An In atom (neighbours O at 2.07, 2.11, 2.12, 2.16 and 2.19 Å; nearest metal Zn at 2.97 Å; 4.34 Å from the defect) at an O vacancy (charge +1; the missing O was bonded to 1 In, 1 Ga and 2 Zn; nearest metals Ga at 1.6 Å, In at 2.1 Å, Zn at 2.5 Å, Zn at 2.5 Å and Zn at 3.7 Å) in a-InGaZnO4 model prepared by cooling at 3 K/ps was studied in LAK on r2SCAN geometries (remark: a learned potential made the glass; this form is never the stable one in HSE06), where its net s spin on the atom (in its PAW sphere) equals 0.003 electrons, its net p spin on the atom (in its PAW sphere) equals 0.002 electrons and its net d spin on the atom (in its PAW sphere) equals 0.001 electrons.
Within PBEsol on rescaled r2SCAN geometries, a substrate-free layer, 0.27 nm thick, parallel to the (110) plane of cubic rhodium metal (#225) (thickness of 2 atomic planes) (remark: not checked against measurements) is found to have an excess energy over the bulk crystal (0 K) of 1.490 eV/atom and an excess energy per nominal surface area (0 K) of 2.36 J/m².
Within DFT (LDA), the polar o-phase of Hf0.5Zr0.5O2 (space group Pca2_1) doped with Nb at 12.5% of cation sites and charge-balanced by vacancies on 3.12% of cation sites (no applied stress, Zr14Hf13Nb4O64 quasirandom supercell (one configuration), homogeneous reversal via polar-spacer layer interchange) (remark: the same calculation in r2SCAN+rVV10 missed its lab check; real films switch at far lower fields) is found to have an intrinsic coercive field from the path's steepest slope (forward) of 14.8 MV/cm and an intrinsic coercive field from the path's steepest slope (backward) of 11.5 MV/cm.
Within HSE06-D3(BJ)//r2SCAN+rVV10, the etch step *ZnF2 + *O + HF(g) + H2O(g) → *ZnF2-F + *O-H + H2O(g) (HF splitting its H-F bond over ZnF2 and O, with H2O as the proton's relay) on fluorinated wurtzite ZnO(0001), with 5.6 bridging F per nm² (simulation cell with a 1.08 nm² cross-section parallel to the surface) (remark: not checked against measurements; a higher saddle may lie on the way; other bonds change too; the barrier may be largely the molecule's release from another site; the polar slab has an unscreened field) is found to have an overall barrier (largest rise from any state to a later one, desorption included) of 1.39 eV.
An I atom (bonded to 2 Ni and 2 Al of the surface) of reacted TiI4 (split into I3Ti (on Ni) and I (on Al and Ni)) on bare NiAl(110) (coverage 1.08 per nm²) was studied in r2SCAN+rVV10 (remark: other products may be lower), where its shortest bond length I-Ni (to the surface) equals 2.63 Å, its longest bond length I-Ni (to the surface) equals 2.67 Å, its shortest bond length I-Al (to the surface) equals 2.95 Å, its longest bond length I-Al (to the surface) equals 2.96 Å and its height above the adsorbate-free surface's top heavy atom equals 2.1 Å.
The vacancy–vacancy complex (V(As)–V(Ga)) in cubic gallium arsenide (minimum-energy configuration at every charge state) was studied in DD-r2SCAN, where its lowest principal value of the elastic dipole (positive if it expands the crystal) (charge 0) equals -2.7 eV, its middle principal value of the elastic dipole (positive if it expands the crystal) (charge 0) equals 1.8 eV and its highest principal value of the elastic dipole (positive if it expands the crystal) (charge 0) equals 1.8 eV.
the reaction NH* + O* → OH* + N* on N/Ti-terminated TiN(100) was studied in r2SCAN+rVV10//rev-vdW-DF2 (remark: not checked against measurements), where its reaction energy (each species adsorbed separately) equals 1.11 eV.
Within transition-state theory on optB88-vdW//r2SCAN+rVV10, the reaction WF6 → WF5* + F* at a full inhibitor layer of bis(dimethylamino)dimethylsilane (bound by SiMe2(NMe2)2 + H* → SiC4H12N* + C2H7N; 2.1 per nm²) on amorphous SiO2 with 4.1 OH per nm² (1.45 nm² cell, gas at 10 Pa) (remark: not checked against measurements; an unconfirmed saddle; one patch of a glass that a learned potential made; the slab has a lower form; with estimated vibrations) is found to have a log10 of the rate constant of the reaction from the adsorbed state in s⁻¹ (400 °C) of -1.1.
Within RPBE//r2SCAN+rVV10, a full inhibitor layer of hexanethiol (bound by HexSH → C6H13S* + ½ H2) on bare Cu(111) slab (1.48 nm² supercell, coverage of 6.1 molecules/nm²) (remark: r2SCAN+rVV10 missed its lab check on layers' densities and losses) is found to have a mean reaction energy per molecule of 0.17 eV and a reaction energy of putting back the most weakly held molecule of 0.87 eV.
Within r2SCAN+rVV10, the reaction [C2H5O]* + MoCl5 → Cl* + [C2H5O]MoCl4 at a full inhibitor layer of ethanol (bound by EtOH → C2H5O* + ½ H2; 6.7 per nm²) on bare W(110) (1.48 nm² cell) (remark: not checked against measurements; other bonds change too) is found to have a reaction energy (from the separated reactants to the adsorbed products) of -2.06 eV.
Within HSE06 on r2SCAN+rVV10 geometries, the 180° domain wall on (110) in tetragonal PbTiO3 (with a and b clamped to SrTiO3) (remark: not checked against measurements; may not be converged with the cell's length) is found to have a barrier for the whole wall to move one step of 78.7 mJ/m².
Within DFT (PBEsol), the step edge parallel to [1-10] between (110) terraces of molybdenum disilicide (C11b structure, unreconstructed, one layer high, from the vicinal (2 2 -1) surface with terraces 15.6 Å wide, third lowest-energy edge termination in PBEsol at midway chemical potentials, whose least coordinated atom is Mo with 5 neighbours, with 1 fewer Si atom per period than the crystal and its terraces would have, mean over the Mo atoms with 8 neighbours within 3.13 Å) is found to have an outward displacement from the bulk site (normal to the vicinal surface) of -0.09 Å, a mean change in its bond lengths from the bulk of -0.9 % and a centre of its occupied d states (relative to the Fermi level) of -2.33 eV.
Within DFT (PBEsol), Si substituting for Sc at the Σ5 (310)[001] symmetric tilt grain boundary in L12 Al3Sc (one solute atom per 1.06 nm²) (remark: not checked against measurements) is found to have a segregation energy from a substitutional site in bulk Al3Sc (negative if bound) (most stable site) of -1.33 eV.
Within HSE06 on r2SCAN+rVV10 geometries, the 180° polarization domain wall on the (100) plane of orthorhombic ZrO2 (space group No. 29, Pca2_1) (with the tetragonal pattern reversed and the polar layers in register, strained across the polar axis by +1.5% along a and 0% along b) (remark: not checked against measurements) is found to have a calculated band gap (of a single domain, on the supercell's k-mesh) of 5.49 eV, a calculated band gap (with the walls, on the supercell's k-mesh) of 5.23 eV, a valence band edge relative to a single domain's of 0.18 eV and a conduction band edge relative to a single domain's of -0.09 eV.
Within ωB97M-V/SMD//B3LYP-D4, the aqueous oxidation of the Ge-H bond of GeF3-H by HO2⁻ (3 further explicit waters, etchant at 1 mol/L, multistep oxidation) (remark: this method missed its lab check; no saddle was found, so a constrained structure stands in for it; in ωB97M-V/SMD it lies below a neighboring minimum, so is no barrier from that side) is found to have a Gibbs energy of the first transition state relative to the separated reactants (Ge-O forms, 25 °C) of 28.1 kJ/mol.
Within r2SCAN with HSE06 band edges, a Re-for-Sn substitution in cassiterite (SnO<sub>2</sub>) is found to have a highest stable charge of 3 e and a lowest stable charge of 0.00 e.
gaseous CF2=CH (name: 2,2-difluorovinyl radical) was studied in PBE0-D3(BJ)//ωB97X-D3(BJ) (remark: a ground state's spin is unsure), where its adiabatic ionization energy equals 10.10 eV.
Within ωB97M-V without VV10//ωB97X-D3(BJ), gaseous ZnMe(tBu) (name: (tert-butyl)(methyl)zinc) (remark: not checked against measurements) is found to have a mean static electronic polarizability of 13.7 Å³.
Within RPBE, L12 lanthanum tristannide (#221) (remark: not checked against measurements; the lattice has imaginary phonons at 295 K in one or more functionals) is found to have an electron-phonon coupling constant λ of 0.929, a transport electron-phonon coupling constant λ_tr of 0.939 and a logarithmic average phonon energy ω_log of 8.05 meV. As measured, LaSn3 (Pm-3m) has an electron–phonon coupling constant of 0.8 (by McMillan's formula, experimental value quoted from Toxen et al.).
hexagonal Zr5Sn3S (#193) (r²SCAN geometry) was studied in r2SCAN + SOC, where its mean Fermi velocity equals 3.88 ×10⁵ m/s.
An In atom (with a share of the trapped electrons; neighbours O at 2.09, 2.21, 2.23, 2.35 and 2.44 Å; nearest metal In at 2.84 Å; 2.16 Å from the defect) at an O vacancy (charge 0; the missing O was bonded to 2 In and 2 Zn; nearest metals In at 1.7 Å, In at 2.2 Å, Zn at 2.2 Å, Zn at 2.6 Å and In at 3.4 Å) in amorphous In-Ga-Zn-O (In:Ga:Zn = 4:2:3) was studied in HSE06 ΔSCF on r2SCAN geometries (remark: not checked against measurements; a learned potential made the glass), where its core-level In 3d binding-energy shift (relative to its element's mean in the defect-free film) equals -0.22 eV.
Mo(111) with one Mo atom 0.7 Å below the surface replaced by Cu was studied in RPBE on rescaled rev-vdW-DF2 geometries (remark: the same calculation in rev-vdW-DF2 missed its lab check on pure metals; reference state: run without spin, though it may be magnetic), where its segregation energy (from the like site 5.2 Å deep, negative if this site is favored) equals -1.02 eV.
Within LAK ΔSCF on r2SCAN geometries, an O atom (bonded to 3 Ti at 2.09 to 2.40 Å and 2 Zr at 2.21 to 2.28 Å; 1.4 Å outside the electrode's outer plane that the polarization points away from) in a stack of orthorhombic Hf0.5Zr0.5O2 thin film between (111)-oriented TiN electrodes, with 5.6 additional oxygen atoms per square nanometer (remark: atoms' shifts narrowly missed their lab check; one small model of the interface; the oxide has a head-to-head domain wall; the shift's zero is unsure by a few tenths of an eV) is found to have a core-level O 1s binding-energy shift (relative to the mean line 3 to 5.5 Å from the metal in the orthorhombic Hf0.5Zr0.5O2) of -0.45 eV.
Within HSE06 on r2SCAN geometries, an O atom (bonded to 1 In and 2 Ga; 2.60 Å from the defect) at interstitial H (charge +1; as a hydroxyl; nearest metals Ga at 2.4 Å, Zn at 2.5 Å, Ga at 3.2 Å, In at 3.3 Å and In at 3.6 Å) in amorphous In-Ga-Zn-O (In:Ga:Zn = 1:1:2) (remark: such values missed their lab check; a learned potential made the glass) is found to have a quadrupole coupling C_Q of ¹⁷O of 5.22 MHz.
Within DFT (r2SCAN), an In atom (bonded to 5 O at 2.08 to 2.24 Å) in amorphous In-Ga-Zn oxide (In:Ga:Zn = 1:3:2) (defect-free, quenched sample 2) (remark: such values missed their lab check, which had only other elements; a learned potential made the glass) is found to have a quadrupole coupling C_Q of ¹¹⁵In of 331 MHz and a field-gradient asymmetry η of 0.45.
Within PBEsol ΔSCF on r2SCAN+rVV10 geometries, a surface Ti atom (bonded to 5 O, and to S of the adsorbate; 1.6 Å below the adsorbate-free surface's top heavy atom) beside intact adsorbed EtSH on TiO2(001) (anatase, hydroxylated, terminal OH at 4.7 nm⁻²) (θ = 0.78 nm⁻²) (remark: its lab check passed, but had no case like this; the real surface's full reconstruction is left out; its calibration, in a metal, may not carry over; less sure for a transition metal in a compound) is found to have a core-level Ti 2p3/2 binding energy (from the vacuum level of the adsorbate-free surface, calibrated to one measured line) of 462.87 eV.
gaseous GeFI3⁻ (doublet, anion of: fluorotriiodogermane) was studied in ωB97X-D3(BJ), where its Hirshfeld charge on the Ge atom equals 0.19 e, its Hirshfeld charge on the F atom equals -0.28 e, its Hirshfeld charge on each I atom equals -0.30 e, its Hirshfeld spin population on the Ge atom equals 0.24, its Hirshfeld spin population on the F atom equals 0.01 and its Hirshfeld spin population on each I atom equals 0.25.
Within optB88-vdW//r2SCAN+rVV10, the reaction O-H* + HfCp2Me2 → O-Hf(C5H5)Me2* + CpH (HfCp2Me2 = bis(cyclopentadienyl)dimethylhafnium) at a full inhibitor layer of butanethiol (bound by BuSH + OH* → C4H9S* + H2O; 3.3 per nm²), less one molecule per cell, on amorphous HfO2 film surface with an areal OH density of 6.7/nm² (cell footprint 1.19 nm²) (remark: not checked against measurements; one patch of a glass that a learned potential made) is found to have a transition-state energy (relative to the separated reactants) of 0.10 eV, an activation barrier (from the adsorbed state) of 1.14 eV, a shift of the transition-state energy by the inhibitor (inhibited less uninhibited surface, each at its best site) of 0.19 eV, a reaction energy (from the separated reactants to the adsorbed products) of -1.11 eV and a reaction energy (from the separated reactants to the separated products) of -0.61 eV.
Within HSE06 on r2SCAN geometries, a Zn atom (bonded to 4 O; 3.23 Å from the defect) at interstitial H (charge +1; as a hydroxyl; nearest metals Zn at 2.3 Å, Zn at 2.4 Å, Ga at 2.5 Å, Zn at 2.5 Å and Zn at 2.6 Å) in amorphous GaZnO_x (Ga/Zn = 1/2) (remark: such values missed their lab check; a learned potential made the glass) is found to have a quadrupole coupling C_Q of ⁶⁷Zn of 12.1 MHz.
gaseous BrF5 (name: bromine pentafluoride) was studied in ωB97X-D3(BJ), where its Hirshfeld charge on the Br atom equals 0.81 e, its least positive Hirshfeld charge on one F atom equals -0.18 e and its most positive Hirshfeld charge on one F atom equals -0.09 e.
An O atom (bonded to 1 In, 1 Ga and 2 Zn; 2.84 Å from the defect) at an O vacancy (charge +2; the missing O was bonded to 1 In and 2 Ga; nearest metals In at 2.2 Å, Ga at 2.2 Å, Ga at 2.3 Å, In at 3.4 Å and Zn at 3.4 Å) in amorphous In-Ga-Zn-O (In:Ga:Zn = 2:3:1) was studied in LAK on r2SCAN geometries (remark: such values missed their lab check; a learned potential made the glass), where its quadrupole coupling C_Q of ¹⁷O equals -1.77 MHz.
Within B3LYP-D4/C-PCM, the second transition structure in the reaction where H3PO4 cleaves the Si–N bond of SiH(OH)2–NHSiH3 (a molecular model of silicon nitride) in water (3 further explicit waters, etchant at 1 mol/L, associative path; at this point: Si-N breaks) is found to have a Si-N distance (bond to the leaving group) of 2.504 Å and a magnitude of the imaginary frequency of 95 cm-1.